{"compound": "zincblende CrSe", "method": "r²SCAN", "net magnetization [μB/atom]": 2.0}
{"compound": "Al6NAs5", "space_group": "P3m1, #156", "method": "PET-OMat-S (machine-learned potential)", "softest optical mode frequency at q = 0 (negative if unstable) [cm⁻¹]": 36.29}
{"compound": "CoTi7Si8", "space_group": "Pm, #6", "method": "MACE-MPA-0 (machine-learned potential)", "bulk modulus K [GPa]": 148}
{"compound": "Cr2BiAgO8", "space_group": "I-4, #82", "system": "+1.8% shear strain between [100] and [001]", "method": "GGA-PBEsol", "mean nearest-neighbour distance [Å]": 1.787, "shortest Ag–neighbor distance in the first coordination shell [Å]": 2.419, "longest Ag–neighbour distance in the first coordination sphere [Å]": 2.499}
{"compound": "GaInO3", "space_group": "R32, #155", "system": "-1.2% biaxial strain in the (0001) plane", "method": "GGA-PBE", "total energy per atom referenced to zero strain [meV/atom]": 3.959, "mean in-plane normal stress in the tension-positive convention [GPa]": -4.335}
{"compound": "TiSiC2", "space_group": "R3m, #160", "system": "+0.75% biaxial strain in the (0001) plane", "method": "GGA-PBEsol", "volume [Å³/atom]": 12}
{"compound": "GaSe", "system": "atomically thin sheet, +1.5% uniaxial strain along a shortest lattice vector, other dimensions held", "method": "GLLB-SC", "remark": "doubtful", "hole effective mass mh* harmonically averaged over directions [mₑ]": 2.570}
{"compound": "geikielite (TiMgO3)", "system": "at 10 GPa", "method": "GGA-PBEsol", "computed Eg [eV]": 3.7, "experiment": "TiMgO3 (R-3) at ambient pressure: band gap = 3.7 eV (298 K)"}
{"compound": "α-cristobalite SiO2", "space_group": "P41212, #92", "method": "GGA-PBE", "total-energy difference E − E_P6222 [meV/atom]": -11.97}
{"compound": "In3PAs2", "space_group": "Pmm2, #25", "system": "-2% biaxial strain in the (001) plane", "method": "r²SCAN", "softest optical mode frequency at q = 0 (negative if unstable) [cm⁻¹]": 39.49}
{"compound": "Al3PAs2", "space_group": "I-4m2, #119", "method": "GGA-PBE", "remark": "without LO-TO splitting", "highest-frequency Γ mode without LO–TO splitting [cm⁻¹]": 416}
{"compound": "Ta2LiKO6", "space_group": "Cmmm, #65", "method": "GGA-PBE", "volume [Å³/atom]": 13}
{"compound": "Nb2CN", "space_group": "R-3m, #166", "system": "-0.75% biaxial strain in the (10-10) plane", "method": "GGA-PBEsol", "volume [Å³/atom]": 11}
{"compound": "B2NSb", "space_group": "P3m1, #156", "method": "GGA-PBE", "volume [Å³/atom]": 12}
{"compound": "rocksalt LiCl", "space_group": "Fm-3m, #225", "system": "+2% biaxial strain in the (001) plane, other dimensions held", "method": "GGA-PBEsol", "remark": "without LO-TO splitting", "highest-frequency Γ mode without LO–TO splitting [cm⁻¹]": 211, "experiment": "LiCl (Fm-3m): highest zone-centre phonon = 201 cm⁻¹ (film, far-infrared transmission)"}
{"compound": "AlGa3As3Sb", "space_group": "P3m1, #156", "method": "GFN1-xTB (tight binding)", "elastic stiffness c44 [GPa]": 19.11, "Poisson's ratio νH in the Hill approximation": 0.335, "Vickers hardness HV from an empirical formula [GPa]": 3.304, "vL (polycrystal) [km/s]": 4.231, "polycrystalline transverse sound velocity [km/s]": 2.107, "θD from the mean sound velocity [K]": 242.2}